Simulation summary

Cr2TiZr2N5 (R3m, rhombohedral) | PBEsol | average volume per atom 9.9 Å³/atom
YC (P-6m2, hexagonal) | SevenNet-l3i5 (machine-learned potential) | average volume per atom 15.2 Å³/atom
Sc3GaO (Pmmm) | MACE-MPA-0 (machine-learned potential) | average volume per atom 17.1 Å³/atom
YNiCu (Pmma, orthorhombic), (100)-plane biaxial strain: +1% | HSE06 | average volume per atom 18.1 Å³/atom
NiPdIn2 (Pmm2, orthorhombic), (001)-plane biaxial strain: +0.5% | PBEsol | average volume per atom 16.1 Å³/atom
LaBiS (P4/nmm, tetragonal), (001)-plane biaxial strain: -0.8% | PBEsol | average volume per atom 26.7 Å³/atom
Na3Sc3Ga2N6 (P-6, hexagonal), (0001)-plane biaxial strain: +1.6% | SevenNet-l3i5 (machine-learned potential) | average volume per atom 14.1 Å³/atom
Ti3NbFe (C2/m, monoclinic), at a pressure of 4 GPa | MACE-MPA-0 (machine-learned potential) | average volume per atom 15.2 Å³/atom
Li2ThBi2 (P-3m1, trigonal), at a pressure of 3 GPa | SevenNet-0 (machine-learned potential) | average volume per atom 27.2 Å³/atom
Ni2Pd2Sn3 (Amm2, orthorhombic) | PBEsol | average volume per atom 17.4 Å³/atom
MnFeGe (Pmmn, orthorhombic), (001)-plane biaxial strain: +0.8% | MACE-MPA-0 (machine-learned potential) | average volume per atom 13.5 Å³/atom
PICl6 (P-421m, tetragonal), at a pressure of 8 GPa | rev-vdW-DF2 | average volume per atom 22.3 Å³/atom
WCu3 (Fm-3m), -1.2% biaxial strain in the (001) plane | PET-OMat-S (machine-learned potential) | average volume per atom 12.8 Å³/atom
Li2PbGeS3Se (Cm), Cm order with 50% unlike pairs | HSE06 | average volume per atom 21.7 Å³/atom
RbAgBr3 (I4/m, tetragonal), ε_[100] = +2%, uniaxial | PET-MAD-S 1.6 (machine-learned potential) | average volume per atom 31.4 Å³/atom
Hf2Zr2C3O (R-3m, rhombohedral) | PBEsol | average volume per atom 12.3 Å³/atom
SrAg2GeSi (I4mm, tetragonal) | vdW-DF2 | average volume per atom 23.8 Å³/atom
HfNiC2 (P4/nmm, tetragonal) | PBEsol | average volume per atom 9.9 Å³/atom
L12 PtCo3 | EAM (force field) | average volume per atom 11.9 Å³/atom
Y2O2Te (I4/mmm, tetragonal), (110)-plane biaxial strain: +2% | r2SCAN | average volume per atom 19.8 Å³/atom
Ru5NiAl6 (Cmmm, orthorhombic) | PET-OMat-S (machine-learned potential) | average volume per atom 13.3 Å³/atom
EuNi2Sb2 (I4/mmm) | PBEsol | average volume per atom 19.8 Å³/atom
Y2Ag (P-62m, hexagonal) | PET-OMAD-S (machine-learned potential) | average volume per atom 26.3 Å³/atom
CClN (I4mm, tetragonal) | HSE06+D3 | average volume per atom 24.7 Å³/atom; vs expt.: CClN (Pmmn): volume = 21.63 Å³/atom (diffraction)
LaVSe4 (I41/a, tetragonal) | revPBE0 | average volume per atom 27.5 Å³/atom
Cs2NaSmCl6 (Fm-3m, cubic), at a pressure of 4 GPa | r2SCAN | average volume per atom 27.9 Å³/atom
SrAuGa6 (P4/mmm, tetragonal) | optB88-vdW | average volume per atom 21.5 Å³/atom
ScMn2B6 (Immm, orthorhombic) | PBEsol | average volume per atom 8.4 Å³/atom
CsBrF6 (R-3m, rhombohedral) | PBEsol (remark: doubtful: two programs disagree under PBEsol) | average volume per atom 18.8 Å³/atom; vs expt.: CsBrF6 (R-3): volume = 17.48 Å³/atom (diffraction)
YLuIn2O6 (P-3m1) | PBEsol | average volume per atom 13.8 Å³/atom
Ti3VMoC5 (Cm) | r2SCAN | average volume per atom 9.9 Å³/atom
Sc3Ti5N8 (R-3m, rhombohedral), ε_[1-100] = -1%, uniaxial | r2SCAN | average volume per atom 10.1 Å³/atom